Simulation summary

[DFT-PBE] LaTiO₂Se (P4/mmm), using the LaTiO₂S cell parameters: density of states within about 0.2 eV of the Fermi level = 0.369 states/eV per atom
[DFT-PBEsol] InGaPAs (R3m), (0001) plane strained biaxially by +3.6%, remaining dimensions unchanged: energy relative to the unstrained cell = 26.99 meV/atom, mean in-plane stress, positive in tension = 4.763 GPa
[DFT-PBE] KMo₂AgC₂ (P6̄m2): volume = 15.8 Å³/atom
[MACE-MPA-0 (machine-learned potential)] M'-YTaO₄, (001) biaxial strain, ε = -1.5%: volume = 12.5 Å³/atom; vs expt.: unstrained YTaO4 (P2/c): volume = 12.22 Å³/atom (diffraction)
[RPBE] SrAl2Ga2 (P-3m1): density of states within about 0.2 eV of the Fermi level = 0.400 states/eV per atom
[CHGNet 0.3.0 (machine-learned potential)] L12 Fe₃Ge: longitudinal speed of sound in a polycrystal = 3.943 km/s, transverse speed of sound in a polycrystal = 1.550 km/s, elastic Debye temperature = 230.6 K
[rev-vdW-DF2] SnPbSeTe (P4/mmm), -3% uniaxial deformation along [001]: energy relative to the unstrained cell = 11.43 meV/atom, uniaxial stress, positive in tension = -4.021 GPa
[MACE-MPA-0 (machine-learned potential)] Sn₅Si₃ (P3m1): elastic constant C44 = 14.87 GPa, Poisson's ratio (Hill average) = 0.359, Vickers hardness (empirical estimate) = 2.501 GPa, longitudinal speed of sound in a polycrystal = 3.972 km/s, transverse speed of sound in a polycrystal = 1.862 km/s, elastic Debye temperature = 202.1 K
[DFT-PBE] LaScCu₂O₄ (C2/m), using the LaYCu₂O₄ cell parameters: mean distance to the nearest neighbour = 1.966 Å, mean distance from the Sc site to its 6 nearest neighbours = 2.252 Å
[DFT-HSE06] alpha-MgH₂ (P4₂/mnm): calculated smallest direct gap = 5.783 eV
[DFT (LDA)] YGaAl₂N₄ (P3m1): mean electron mass = 0.25 m_e
[DFT-PBE] ZnSiO₃ ilmenite: volume = 9.3 Å³/atom; vs expt.: ZnSiO3 (C2/c): volume = 11.05 Å³/atom (diffraction)
[PET-OMat-S (machine-learned potential)] Cu5In4Sn (Cm) (remark: without LO-TO splitting): top optical phonon = 194 cm-1
[PET-OMat-S (machine-learned potential)] CdMgZn₂Se₄ (P4̄2m): volume = 25.9 Å³/atom
[DFT-PBEsol] La₄CuAlO₈ (C2/m), (010) plane strained biaxially by +2.4%, remaining dimensions unchanged: calculated smallest direct gap = 0.644 eV
[DFT-PBE] ZrGeSi4N8 (R3m), +2% biaxial strain in the (11-20) plane: volume = 10.0 Å³/atom
[PBE+D3(BJ)] TaW₃S₇Se (P3m1), (0001) biaxial strain, ε = -1.5%: lattice constant a = 3.158 Å, lattice constant c = 24.42 Å, density = 8.158 g/cm³, mean distance to the nearest neighbour = 2.423 Å, shortest distance from W to its first shell of neighbours = 2.399 Å, longest distance from W to its first shell of neighbours = 2.523 Å
[DFT-PBE] Pd₃NiCu₂B (Fd3̄m): net moment = 0.00 μB/atom
[AM05] ScInN2 (P4/nmm) (remark: doubtful): hole mass (harmonic mean over directions) = 0.497 m_e
[PW91] LuGaO₃ (P6₃/mmc), -3.6% uniaxial deformation along [11̄00]: calculated smallest direct gap = 2.766 eV
[DFT-PBEsol] BaPbSn₂O₆ (P4/mmm): shear modulus (Hill average) = 89.76 GPa, Young's modulus (Hill average) = 226.0 GPa, elastic constant C11 = 282.7 GPa, elastic constant C12 = 94.85 GPa, elastic constant C13 = 90.87 GPa
[DFT-PBEsol] Ag₂CuIn (P3m1), (0001) plane strained biaxially by +1.5%, remaining dimensions unchanged (remark: doubtful: the k-mesh, or the interpolation on it, may be too coarse): density of states within about 0.2 eV of the Fermi level = 0.312 states/eV per atom
[r2SCAN+D4] Al₄P₃As (Amm2) (remark: without LO-TO splitting): top optical phonon = 435 cm-1
[DFT-PBE] Ge₂NCl, freestanding sheet: ionization energy = 4.69 eV
[PBE+D3(BJ)] PdSbI (Pca2₁), (001) biaxial strain, ε = -3%: density of states within about 0.4 eV of the Fermi level = 0.506 states/eV per atom, energy relative to the unstrained cell = 11.73 meV/atom, mean in-plane stress, positive in tension = -2.635 GPa
[MACE-MPA-0 (machine-learned potential)] Sr₂TiNbO₆ (P4/mmm): shear modulus (Hill average) = 90.17 GPa, Young's modulus (Hill average) = 230.5 GPa, elastic constant C11 = 331.1 GPa, elastic constant C12 = 92.76 GPa, elastic constant C13 = 97.53 GPa, elastic constant C33 = 318.7 GPa
[PBE+U] AgMnOsO4 (P4122): largest spin moment on one atom = 4.510 μB
[DFT-PBEsol] NbMnB₄ (Pmmm): energy of formation = -0.51 eV/atom
[PBEsol+D3(BJ)] Cd₃PbS₂Se₂ (Pm) (remark: doubtful: it includes the strain energy of another functional's geometry): energy of formation = -0.44 eV/atom
[DFT-PBEsol] Al₄SnO₈ (C2/m), (001) biaxial strain, ε = -0.75%: hole mass (harmonic mean over directions) = 4.296 m_e, energy relative to the unstrained cell = 1.313 meV/atom, mean in-plane stress, positive in tension = -2.609 GPa
[PET-OMat-S (machine-learned potential)] AuCu₄In₃ (P6̄m2): volume = 18.2 Å³/atom
[SevenNet-l3i5 (machine-learned potential)] Mg3CdZn2O6 (P3m1) (remark: without LO-TO splitting): top optical phonon = 594 cm-1